First-principles data

Cs2TlPb3I9 [P-3m1] by GGA-PBE → m_e* 0.19 m0
cubic SrTiO₃, +3% axial strain along [111] at fixed cross-section by rSCAN → m_e* 0.63 m0; vs lab value: SrTiO3 (Pm-3m): electron mass 1.5 mₑ (a cyclotron mass, at a low temperature, by quantum oscillations, on electron-doped single crystals)
delafossite AgTaN₂ by GGA-PBE → m_e* 0.35 m0
LiSbWO₆ [Imma] by r²SCAN (remark: doubtful) → m_e* 2.01 m0
Ga₃AlP₂As₂ [R3m] by GGA-PBE → m_e* 0.08 m0
In2GaAlO6 [R3], +1.2% uniaxial strain along [1-100] by GGA-PBE → m_e* 0.21 m0
Ge₂Bi₂Se₂Te₃ [Cm] by TPSS (remark: doubtful: the gap is so narrow that the bands may be inverted) → m_e* 0.13 m0
WMoS₄ [P6̄m2] by r²SCAN → m_e* 0.55 m0
Y₂Sc₃GaN₆ [Cm] by SCAN → m_e* 0.31 m0
KLaTi₂O₆ [Amm2], +3.6% shear deformation between [001] and [100] by GGA-PBEsol → m_e* 0.99 m0
Lu2YSc3O9 [P3m1], -3% biaxial strain in the (0001) plane by r²SCAN → m_e* 1.27 m0
Mo₂Se₃Te [P3̄m1] by optB86b-vdW (remark: doubtful) → m_e* 0.77 m0
MgSnS₂ [P4mm] by rev-vdW-DF2 → m_e* 0.36 m0
LiAgP₂S₆ [C2], -1.5% equibiaxial strain in (010), other strain components zero by GGA-PBEsol → m_e* 1.45 m0
Mo₂STe₃ [P3m1], -1% (0001) biaxial strain by rev-vdW-DF2 (remark: doubtful) → m_e* 0.53 m0
LiFeC₂O₆ [R32] by GGA-PBE (remark: doubtful) → m_e* 5.76 m0